Co6Pd (C2/m, no. 12), biaxial ε_∥ = +1.2%, (001) plane / PBEsol / longest distance from Pd to its first shell of neighbours 2.551 Å / strain normal to the (001) plane -1.227 %
In4GeTe7 (P-3m1, no. 164) / LDA / formation energy -0.24 eV/atom
MoSi4C5 (P3m1, no. 156) / MACE-MPA-0 (machine-learned potential) / formation energy -0.11 eV/atom
SnGa4Se7 (Pc), +0.5% uniaxial strain along [001] / r2SCAN / energy relative to the unstrained cell 0.073 meV/atom / uniaxial stress, positive in tension 0.259 GPa
ZrTiS4 (P-3m1) / MACE-MPA-0+D3(BJ) (machine-learned potential) / volume 20.6 Å³/atom
NbMo3N4 (P-6m2), +1% biaxial strain in the (0001) plane, other dimensions held / PET-OMat-S (machine-learned potential) / energy relative to the unstrained cell 4.418 meV/atom / mean in-plane stress, positive in tension 6.667 GPa
GeNBr, sheet, on the lattice of TiNBr / r2SCAN / calculated band gap 1.68 eV
NbAlB4 (Pmmm, no. 47) / PBE / calculated band gap 0.00 eV
Bi2Sb2S3Te3 (Cm, no. 8), +1.5% strain along the [010] axis, no transverse cell relaxation / PBE+D3(BJ) / mean distance to the nearest neighbour 2.828 Å / shortest distance from Bi to its first shell of neighbours 2.753 Å / longest distance from Bi to its first shell of neighbours 3.216 Å
GdGa2AlO6 (Cm, no. 8), lattice parameters set to InGa2AlO6 values / PBEsol (remark: doubtful) / hole mass (harmonic mean over directions) 2.045 m_e
Tl6NbAsSe8 (P-43m, no. 215), biaxial ε_∥ = -1%, (001) plane / PET-OMAD-S (machine-learned potential) / volume 28.6 Å³/atom
RuNiSi4 (R-3m) / LDA (remark: doubtful: it includes the strain energy of another functional's geometry) / formation energy -0.40 eV/atom
matlockite-type BaFI, -1.5% axial strain in the [110] direction / PBE+D3(BJ) (remark: doubtful: it relaxed to a cell whose proportions differ from the given one's by over 8%) / electron effective mass 0.45 m_e
BaPbSn2O6 (I4mm, no. 107) / PBE / calculated smallest direct gap 0.961 eV
Rb2VAs (P212121, no. 19) / PBE / largest spin moment on one atom 2.570 μB
ScNbSb2Cl2 (P-6m2) / PBE / density of states within about 0.2 eV of the Fermi level 0.759 states/eV per atom
Cs2ZrF4Br2 (P4/mmm, no. 123) / PBE / lattice constant a 4.518 Å / lattice constant c 12.34 Å / density 3.910 g/cm³ / mean distance to the nearest neighbour 2.630 Å
ferroelectric lithium tantalate, biaxial ε_∥ = +2.4%, (0001) plane / PBEsol0 / calculated band gap 5.95 eV [experiment: unstrained LiTaO3 (R3c): band gap 4.8 eV (powder, UV-vis diffuse reflectance)]
Ge4SSe2Te (Pm, no. 6), -1.5% axial strain in the [010] direction / B3PW91 / calculated smallest direct gap 1.688 eV
ZrSi5N8 (R-3m, no. 166) / r2SCAN / static dielectric constant 22.8
MgSn2ZnO4 (P4/nmm) / r2SCAN+D3(BJ) / calculated band gap 1.64 eV
InTe3 (R3m, no. 160) / PBEsol+SOC / density of states within about 0.2 eV of the Fermi level 0.586 states/eV per atom / mean Fermi velocity 5.260 10⁵ m/s
EuAgO2 (R-3m) / PBE / density of states within about 0.2 eV of the Fermi level 1.014 states/eV per atom / mean Fermi velocity 0.870 10⁵ m/s / spin polarisation near the Fermi level 100 % / largest spin moment on one atom 6.050 μB
GaVC2 (P63mc) / RPBE (remark: without LO-TO splitting) / highest zone-center phonon 803 cm-1